{"compound": "Cr₂CuSe₄", "space_group": "Fd3̄m, No. 227", "system": "+0.8% strain applied along the [001] axis", "method": "DFT-PBEsol", "magnetic moment [μB per atom]": 0.74, "lab value": "unstrained Cr2CuSe4 (normal spinel, Fd-3m): saturation moment per atom = 0.706 μB"}
{"compound": "Al₈Fe₄Zr", "space_group": "I4/mmm, No. 139", "method": "DFT-PBE", "magnetic moment [μB per atom]": 0.37}
{"compound": "ZnMnTe₂", "space_group": "R3m, No. 160", "system": "lattice fixed to that of CoZnTe₂", "method": "DFT-PBEsol", "magnetic moment [μB per atom]": 1.13}
{"compound": "Bi₂CoPdSr", "space_group": "P2₁/m, No. 11", "method": "DFT-PBE", "magnetic moment [μB per atom]": 0.30}
{"compound": "cubic terbium dihydride", "system": "biaxially strained by -2.25% in the (111) plane", "method": "LAK", "remark": "not the ground state", "magnetic moment [μB per atom]": 2.06}
{"compound": "Li3Ni2SbO6", "space_group": "C2/m", "method": "DFT (LDA)", "magnetic moment [μB per atom]": 0.33}
{"compound": "NiK₃F₅", "space_group": "P4/mbm, No. 127", "method": "DFT-r2SCAN", "magnetic moment [μB per atom]": 0.22}
{"compound": "antiperovskite Fe3GaN", "space_group": "Pm-3m", "system": "spins ferromagnetic", "method": "DFT-PBEsol", "magnetic moment [μB per atom]": 1.01}
{"compound": "LaTeVO₆", "space_group": "Cc, No. 9", "method": "DFT-r2SCAN", "magnetic moment [μB per atom]": 0.22}
{"compound": "Fe₃Y", "space_group": "R3̄m, No. 166", "system": "biaxially strained by -2.4% in the (0001) plane", "method": "DFT-r2SCAN", "magnetic moment [μB per atom]": 1.61, "lab value": "unstrained Fe3Y (R-3m): saturation moment per atom = 1.31 μB"}
{"compound": "MnMo₂B₂", "space_group": "P4/mbm, No. 127", "method": "DFT-PBEsol", "remark": "not the ground state", "magnetic moment [μB per atom]": 0.42}
{"compound": "Nb2V2MnC3", "space_group": "P63/mmc", "method": "DFT-PBE", "magnetic moment [μB per atom]": 0.36}
{"compound": "Cr₂OSeI₂", "space_group": "Pmm2, No. 25", "method": "rev-vdW-DF2", "magnetic moment [μB per atom]": 1.00}
{"compound": "CuFeV2O6", "space_group": "R3", "method": "PBE+U", "magnetic moment [μB per atom]": 0.70}
{"compound": "Mn₂YbSb₂", "space_group": "P3̄m1, No. 164", "system": "biaxially strained by -1% in the (0001) plane", "method": "DFT-PBE", "magnetic moment [μB per atom]": 0.00}
{"compound": "Mn₂SSe", "space_group": "C222, No. 21", "system": "strained +3.38% in shear between [001] and [100]", "method": "TPSS", "magnetic moment [μB per atom]": 0.00}